Calculated properties

## Ca3AsBrCl2 (space group P4/mmm)
vdW-DF2 results
mean electron effective mass: 0.44 electron masses

## NiAg2W (space group P4/mmm)
DFT-PBEsol results
computed band gap: 0.00 eV

## MoHfS4 (space group Pm)
r2SCAN+D3(BJ) results
formation energy: -1.23 eV per atom

## Zn2Ru2YC (space group P4/mmm)
optPBE-vdW results
formation energy: -0.30 eV per atom

## tetragonal zircon bismuth vanadate (space group I41/amd)
vdW-DF-cx results
remark: without LO-TO splitting
highest zone-center phonon frequency: 858 cm⁻¹
experiment: highest zone-centre phonon 858 cm⁻¹ (Raman)

## calcium trisulfide (space group Aea2)
DFT-PBEsol results
volume: 21.3 Å³ per atom

## tetragonal perovskite lead titanate, +4.5% biaxial strain in the (110) plane, other dimensions held
DFT-PBEsol results
energy relative to the unstrained cell: 31.16 meV/atom
mean in-plane stress, positive in tension: 7.862 GPa

## AuK2Cs2Cl3 (space group P4/mmm)
r2SCAN+SOC results
formation energy: -1.69 eV per atom

## InAlPAs (space group R3m), +1% biaxial strain in the (0001) plane, other dimensions held
GFN1-xTB (tight binding) results
energy relative to the unstrained cell: 2.225 meV/atom
mean in-plane stress, positive in tension: 1.469 GPa

## Al6PAs2Sb3 (space group P3m1)
DFT (r2SCAN) results
density: 3.821 g/cm³
mean distance to the nearest neighbour: 2.504 Å
lattice constant a: 4.166 Å
lattice constant c: 20.47 Å
mean distance from the Al site to its 4 nearest neighbours: 2.556 Å

## Ga4In3NAs6 (space group Cm)
hybrid DFT (HSE06) results
computed band gap: 0.17 eV

## L12 Ir3Ti, +1% biaxial strain in the (001) plane
hybrid DFT (HSE06) results
volume: 14.3 Å³ per atom
experiment: unstrained Ir3Ti (Pm-3m): volume 14.21 Å³/atom (diffraction)

## PtTiGe (space group P-6m2)
DFT-PBEsol results
lowest optical phonon at the zone centre (negative if imaginary): 92.82 cm⁻¹

## ordered MgSnP1.5As0.5 (space group C2), +0.75% biaxial strain in the (001) plane
DFT-PBEsol results
lowest optical phonon at the zone centre (negative if imaginary): 73.63 cm⁻¹

## MgBiSbF8 (space group Cm)
r2SCAN+D3(BJ) results
remark: doubtful: the cell and its end members may not have kept one structure
energy of mixing from MgSb2F8 and MgBi2F8 in the C2/m structure: 10.34 meV/atom

## TiWSi2 (space group Imm2)
DFT-PBEsol results
Poisson's ratio (Hill average): 0.310
longitudinal speed of sound in a polycrystal: 5.959 km/s
transverse speed of sound in a polycrystal: 3.125 km/s
elastic Debye temperature: 427.5 K